Calculated properties

CsAu3S2 (P-3m1, No. 164) by PBE0 => calculated E_g 3.30 eV
TaMo2 (P-3m1) by AM05 => calculated E_g 0.00 eV
TlSe-type TlInTe2, in the TlInSe2 lattice by DFT-HSE06 => calculated E_g 0.39 eV [expt.: unstrained TlInTe2 (I4/mcm): band gap = 0.86 eV (indirect)]
Ti3Ru2Al (P4/mmm, No. 123) by DFT-PBE => calculated E_g 0.00 eV
TaZr2C2N (P3m1, No. 156), in the HfZr2C2N lattice by DFT (LDA) => calculated E_g 0.00 eV
InGaAlN3 (P3m1, No. 156) by DFT-PBE => calculated E_g 0.70 eV
Ruddlesden-Popper Sr2TiO4, at 8 gigapascals by DFT-HSE06 => calculated E_g 3.59 eV [expt.: Sr2TiO4 (I4/mmm): optical gap = 3.46 eV (from a Tauc plot for an indirect gap, at an unstated temperature, by diffuse reflectance, on a powder)]
α-Sn (Fd-3m, No. 227) by PBE+D3(BJ) => calculated E_g 0.00 eV [expt.: band gap = 0 eV (at an unstated temperature)]
GaAl2PN4 (I-42m, No. 121), in the GaAl2BN4 lattice by DFT-PBE => calculated E_g 0.00 eV
GaAlN2 (P4/mmm), -3% uniaxial strain along [001] by DFT (LDA) => calculated E_g 1.23 eV
YB2 (I4/mmm, No. 139), in the YC2 lattice by DFT-r2SCAN => calculated E_g 0.00 eV [expt.: unstrained YB2 (phase not stated): band gap = 0 eV (metallic, no gap)]
rock-salt NaF (Fm-3m), at 3 GPa by B3LYP => calculated E_g 9.01 eV [expt.: NaF (Fm-3m) at ambient pressure: band gap = 11.5 eV (approximate)]
RbO3Br (R3m, No. 160), +0.5% (0001) biaxial strain by WC => calculated E_g 3.63 eV
Al2PAs (P3m1, No. 156), +1.2% (11-20) biaxial strain by DFT-PBE => calculated E_g 1.59 eV
Mo3TiN4 (Pm-3m, No. 221) by DFT-PBE => calculated E_g 0.00 eV
beta-brass (CuZn) (Pm-3m) by optB88-vdW => calculated E_g 0.00 eV [expt.: band gap = 0 eV (metallic, no gap)]
brucite (MgH2O2) by DFT (LDA) => calculated E_g 4.67 eV
zinc-blende BP (F-43m), -2.4% biaxial strain in the (001) plane by GW (G0W0 from PBE) => calculated E_g 1.59 eV [expt.: unstrained BP (F-43m): band gap = 2.0 eV (300 K)]
hcp Lu by MS2 => calculated E_g 0.00 eV [expt.: band gap = 0 eV (a metal, no gap)]
NaN3 (R-3m, No. 166) by PBE0@PBE => calculated E_g 6.07 eV
rutile SnO2, at 4 gigapascals by DFT-PBE => calculated E_g 0.85 eV [expt.: SnO2 (P42/mnm) at ambient pressure: band gap = 3.59 eV]
zinc-blende GaSb (F-43m), -1% uniaxial strain along [001] by LAK => calculated E_g 0.16 eV [expt.: unstrained GaSb (F-43m): band gap = 0.67 eV (298 K)]
AgCNi3 (Pm-3m, No. 221) by DFT (LDA) => calculated E_g 0.00 eV
2H-SiC (P63mc), at 10 GPa by PBE0 => calculated E_g 3.92 eV [expt.: SiC (2H, P63mc) at ambient pressure: band gap = 3.2 eV]